Compound; Space group; Case; Theory; Remark; Volume [Å³/atom]; measured
Hf2Ga; I4/mcm; -; PET-MAD-S 1.6 (machine-learned potential); -; 19.5; volume 19.74 Å³/atom (diffraction)
NbVFe; P4/mmm; 1/1 superlattice; DFT (PBEsol); -; 13.6; -
AgCuIn2; P-6m2; -; DFT (PBEsol); -; 18.7; -
ordered TiPdSi0.5Ge0.5; P2_1/m; 2/2 superlattice; DFT (PBEsol); -; 14.8; -
ordered Ti2Al0.5Ga0.5O; P-3m1; 2/2 superlattice; HSE06 hybrid DFT; -; 12.6; -
Sr3Pb3N2Bi2; P-3m1; 2/2 superlattice; r2SCAN meta-GGA; -; 28.2; -
ordered CaPd2Sn0.5Ge0.5Si; P4mm; 2/2 superlattice; MACE-MPA-0 (machine-learned potential); -; 19.3; -
NdMnGe; P4/nmm; -; r2SCAN meta-GGA; "not the ground state; doubtful"; 22.6; -
ZrTaV4; F-43m; 1/1 superlattice; PET-MAD-S 1.6 (machine-learned potential); -; 15.8; -
MgCdScN; P2/m; 3/3 superlattice; r2SCAN meta-GGA; -; 18.0; -
Co2Al2Ge; P-3m1; -; r2SCAN meta-GGA; -; 13.2; -
TiNb2Mo3; Cmmm; -; r2SCAN meta-GGA; -; 16.4; -
Y2Cr2In; Cmmm; -; PET-OMat-S (machine-learned potential); doubtful: it relaxed to a cell whose proportions differ from the given one's by over 8%; 23.0; -
ordered Al2Se1.5S0.5Te; Cm; -; SevenNet-l3i5 (machine-learned potential); -; 29.2; -
Ca2Cu2BiSb; P-4m2; 1 + 1 superlattice; r2SCAN meta-GGA; -; 23.6; -
TaWRh4Ni2; Amm2; 1/1 superlattice; r2SCAN meta-GGA; -; 13.5; -
NbMoN2; P6_3/mmc; -; r2SCAN meta-GGA; -; 10.4; -
BiNbO4 (bismuth orthoniobate); Cmc2_1; -; DFT (PBEsol); -; 13.7; BiNbO4 (P-1): volume 13.55 Å³/atom (diffraction)
FeCo4Pt; Amm2; -; DFT (PBEsol); -; 11.4; -
Mg2Cd2Hg2S4TeSe; Cm; 2/2 superlattice; PET-OMat-S (machine-learned potential); -; 27.6; -
YSn; Cmcm; -; HSE06 hybrid DFT; -; 27.4; -
TaNi3Ga2; P4/mmm; -; DFT (PBEsol); -; 12.5; -
ordered Zr0.5Ti0.5O2; Pmmm; 1/1 superlattice; SevenNet-0+D3(BJ) (machine-learned potential); -; 11.9; -
Ca4AgAuN2; C2/m; 2/2 superlattice; DFT (PBEsol); -; 19.4; -
ordered KAu2As0.5P0.5; I-4; 1/1 superlattice; r2SCAN meta-GGA; -; 31.3; -
MnAl2Ge; P63/mmc; -; PET-OMat-S (machine-learned potential); -; 14.6; -
Hf3Nb3Sn2; R32; 1/1 superlattice; PET-OMat-S (machine-learned potential); -; 20.3; -
Ta2SnMoS6Se2; Pm; 1/1 superlattice; rev-vdW-DF2; -; 20.8; -
ordered Ta0.5Nb0.5RuCoPt; Pmmm; 1/1 superlattice; DFT (PBEsol); -; 13.7; -
Lu2NiIrAl4; Amm2; 1/1 superlattice; r2SCAN meta-GGA; -; 17.5; -
post-perovskite magnesium metagermanate; Cmcm; -; rigid-ion Morse (force field); -; 9.4; MgGeO3 (C2/c): volume 10.88 Å³/atom (293 K, diffraction)
NiPtO4; P-3m1; 2/2 superlattice; r2SCAN+rVV10; -; 10.6; -